First-principles data

* orthorhombic PbZn₄Te₅ (lead zinc telluride) (Imm2): PET-OMAD-S (machine-learned potential) volume 30.9 Å³ per atom
* Zr3Cu2 (I4/mmm), at 4 GPa: r2SCAN+SOC volume 17.9 Å³ per atom
* tetragonal Zn₅SeTe₄ (I4̄): Stillinger-Weber (force field) volume 27.2 Å³ per atom
* tetragonal Hf₃TiN₄ (hafnium titanium nitride) (I4/mmm): HSE volume 11.1 Å³ per atom
* hexagonal YZrB₄ (yttrium zirconium boride) (P6/mmm), superlattice with 1/1 periodicity: GGA-PBEsol volume 10.9 Å³ per atom
* monoclinic TaWZr₂C₄ (tantalum tungsten zirconium carbide) (P2/m): OFR2 volume 11.7 Å³ per atom
* tetragonal Rb₂PdH₂ (rubidium palladium hydride) (I4/mmm): LDA volume 21.2 Å³ per atom
* rhombohedral La₂CrCoO₆ (lanthanum chromium cobalt oxide) (R3̄): r2SCAN+rVV10 volume 11.7 Å³ per atom
* orthorhombic In₂SeMoO₈ (Cmmm): MACE-MPA-0 (machine-learned potential) volume 12.7 Å³ per atom
* triclinic Ba₃As₂P₄N₈O₆ (P1̄): SevenNet-0 (machine-learned potential) volume 14.3 Å³ per atom
* Sn5S2Se3 (I4/mmm): CAM-B3LYP+SOC (remark: doubtful: it relaxed to a cell whose proportions differ from the given one's by over 8%) volume 29.8 Å³ per atom
* Pb4GeSn3 (Cm): PET-OMat-S (machine-learned potential) volume 38.4 Å³ per atom
* tetragonal InAlN₂ (indium aluminum nitride) (I4̄2d): GGA-PBEsol volume 12.7 Å³ per atom
* monoclinic ZrSnPtSe₆ (zirconium tin platinum selenide) (Cm): r2SCAN+D3(BJ) volume 24.2 Å³ per atom
* hexagonal HfZrCN (P6̄m2): PET-MAD-S 1.6 (machine-learned potential) volume 12.3 Å³ per atom
* Y2AuPd (Fm-3m): GGA-PBEsol volume 21.6 Å³ per atom
* tetragonal Y₃Ru₂Ag intermetallic (P4/mmm): PET-OMAD-S (machine-learned potential) volume 20.3 Å³ per atom
* hcp Au: PET-OMat-S (machine-learned potential) volume 18.0 Å³ per atom; vs experiment: volume = 17.77 Å³/atom (diffraction)
* cubic ZnTiF₆ (zinc titanium fluoride) (Fm3̄m), -3% equibiaxial strain in (001): PET-MAD-S 1.6 (machine-learned potential) volume 13.9 Å³ per atom
* Hf2SnSb3 (P-4m2): BEEF-vdW volume 24.3 Å³ per atom
* NaLi2Tl2Br5 (Cm): r²SCAN volume 28.9 Å³ per atom
* trigonal YTlGeBr₆ (P312): r2SCAN+SOC volume 36.1 Å³ per atom
* MoRuRhSi (I4/mmm): MS-PBEl volume 13.4 Å³ per atom
* stishovite (SiO2) (P42/mnm), -3% uniaxial strain along [100]: BKS (force field) volume 7.5 Å³ per atom; vs experiment: unstrained SiO2 (P42/mnm): volume = 7.75 Å³/atom (diffraction)